First-principles data

Crystal  Symmetry  Functional  Theoretical minimum vertical gap between the valence and conduction bands [eV]  Theoretical SOC-corrected band gap [eV]  lab value
WZn3N4  Pmn2_1  HSE  4.08  3.85  band gap 4.0 eV (powder, diffuse reflectance)
InZnAsSe  R3m  HSE  1.02  0.89  -
Ga3YN4  Cm  HSE  2.87  2.55  -
ZnCu2SiTeS3  Cm  HSE  1.90  1.84  -